Simulation summary

CrNi2Ga2 in P-3m1
functional: r2SCAN meta-GGA
density: 7.43 g/cm³
formation energy with respect to competing phases: 142 meV atom⁻¹
cohesion energy: 3.87 eV atom⁻¹
density of states at the Fermi level: 0.42 per eV per atom

Bi2Ni4S in P-1
functional: r²SCAN+rVV10
remark: the magnetic order is undecided
maximum atomic magnetic moment μ_max: 0.78 Bohr magnetons
magnetisation μ0M: 0.11 T
absolute value of the spin polarization at EF: 36 %
energy advantage of parallel spin alignment over the best alternative arrangement: 0.0 meV per magnetic atom

GaFe3O4F4 in P21/m
functional: r²SCAN+U
bulk modulus B0: 150 GPa

ScHSe in P-6m2
functional: r²SCAN+rVV10
density: 5.03 g/cm³
formation energy with respect to competing phases: -74 meV atom⁻¹
cohesion energy: 4.54 eV atom⁻¹

GaFe3O6 in P-1
functional: HSE06 hybrid DFT
formation energy: -1.79 eV atom⁻¹

Ni2Pd3Au in Amm2
functional: r2SCAN meta-GGA
density: 12.51 g/cm³
formation energy with respect to competing phases: 38 meV atom⁻¹
cohesion energy: 4.18 eV atom⁻¹
density of states at the Fermi level: 0.85 per eV per atom

CrCo2Li3O6 in P-3m1
functional: r²SCAN+U
maximum atomic magnetic moment μ_max: 2.38 Bohr magnetons
magnetisation μ0M: 0.00 T
energy advantage of parallel spin alignment over the best alternative arrangement: -87 meV per magnetic atom

Si2S5 in I41/acd
functional: r²SCAN+rVV10
magnetization M: 0.00 μ_B/atom

SrZn2MoN4 in Pmn21
functional: r2SCAN meta-GGA
density: 5.52 g/cm³
formation energy with respect to competing phases: 9 meV atom⁻¹
cohesion energy: 4.30 eV atom⁻¹

AlHfVO6 in P21/c
functional: r2SCAN meta-GGA
density: 4.95 g/cm³
formation energy with respect to competing phases: 23 meV atom⁻¹
cohesion energy: 6.67 eV atom⁻¹

Ag12PdAu3Te6Cl2 in R32
functional: r²SCAN+rVV10
theoretical band-gap energy: 0.00 eV

NiAs-type BaO
functional: r2SCAN meta-GGA
density: 6.20 g/cm³
cohesion energy: 5.18 eV atom⁻¹
experimental value: BaO (Fm-3m): cohesive energy 233.3 kcal/mol, or 5.058 eV per atom (experimental atomization energy per formula unit); BaO (halite, Fm-3m): density 6.09 g/cm³ (calculated from molar volume)

AlGaS3 in I41/amd, spin polarisation off
functional: r²SCAN+rVV10
density: 3.39 g/cm³
cohesion energy: 4.17 eV atom⁻¹

tetragonal SrC2 in I4/mmm
functional: r2SCAN meta-GGA
magnetization M: 0.00 μ_B/atom

RuMgO4 in I41md
functional: a test of r²SCAN's magnetic order (no splitting calculated)
remark: not an altermagnet
average altermagnetic splitting ⟨ΔE⟩ from HSE06: 0.000 eV

Cu2Cr2GeO6 in C2/m, bands: r2scan, kelvin: 600
functional: r²SCAN+DMFT on the frontier bands at 600 K, paramagnetic
paramagnetic gap from DMFT on the frontier bands: 3.6 eV
screened local moment along a single axis in paramagnetic frontier-band DMFT: 3 Bohr magnetons

MoTa2O6 in P-31m
functional: r²SCAN+U
magnetization M: 0.00 μ_B/atom

La2Te3 in P42/nmc
functional: r²SCAN+rVV10
density: 6.14 g/cm³
cohesion energy: 5.03 eV atom⁻¹
experimental value: La2Te3 (I-43d): cohesive energy 4.76 eV per atom (heats of formation); La2Te3 (Th3P4-defect structure, I-43d): density 6.6 g/cm³

Ge3MoN3 in P4/nmm
functional: r2SCAN meta-GGA
maximum atomic magnetic moment μ_max: 0.26 Bohr magnetons
magnetisation μ0M: 0.00 T
absolute value of the spin polarization at EF: 0.00 %

Pt2K4Rb5C4I5 in C2/m
functional: r²SCAN+rVV10
density: 3.75 g/cm³
cohesion energy: 3.80 eV atom⁻¹

Sc3GdO6 in Ibca
functional: r2SCAN meta-GGA
remark: the magnetic order is undecided
maximum atomic magnetic moment μ_max: 6.82 Bohr magnetons
magnetisation μ0M: 0.64 T
energy advantage of parallel spin alignment over the best alternative arrangement: 0.0 meV per magnetic atom

AlFeY in Imma
functional: r2SCAN meta-GGA
remark: the magnetic order is undecided
magnetization M: 0.00 μ_B/atom
experimental value: AlFeY (MgZn2 type, P63/mmc): saturation moment per atom 0.033 μB

SnBa2F8 in C2/m
functional: r2SCAN meta-GGA
volume per atom: 18.4 Å³/atom

Cr2O9S2 in C2/c
functional: r²SCAN+U
formation energy: -1.70 eV atom⁻¹

Be4Te3Se in P-4m2, (114) surface
functional: r2SCAN meta-GGA
ionisation energy: 5.64 eV

Fe3Mn3BAs2 in P-62m
functional: r2SCAN meta-GGA
density: 7.64 g/cm³
formation energy with respect to competing phases: 65 meV atom⁻¹
cohesion energy: 4.21 eV atom⁻¹
density of states at the Fermi level: 0.25 per eV per atom

SrLiP in P63/mmc
functional: r2SCAN meta-GGA
bulk modulus B0: 48 GPa

NbCo2Si in Fm-3m
functional: r2SCAN meta-GGA
formation energy: -0.36 eV atom⁻¹

RuCo3La4 in R-3m, double counting: fixed, bands: r2scan, kelvin: 600
functional: r²SCAN+DMFT at 600 K with a fixed double counting, paramagnetic
DMFT-calculated electronic gap of the paramagnet: 0.0 eV
DMFT mass enhancement 1/Z: 1.40
DMFT Sommerfeld coefficient per mole of formula units: 45.6 mJ/(mol K²)
max. long-lived local moment mz (DMFT, PM phase): 0.40 Bohr magnetons
largest instantaneous local magnetic moment along one axis from DMFT: 1.50 Bohr magnetons

BeMgH4 in Pnma
functional: r2SCAN meta-GGA
shear elastic modulus: 28 GPa
Young's modulus E: 67 GPa

Zn2HfO4 in C2/m
functional: r2SCAN meta-GGA
theoretical band-gap energy: 2.70 eV

Cd2SrSb2 in P-3m1
functional: r²SCAN+rVV10
volume per atom: 30.2 Å³/atom
experimental value: volume 30.04 Å³/atom (diffraction)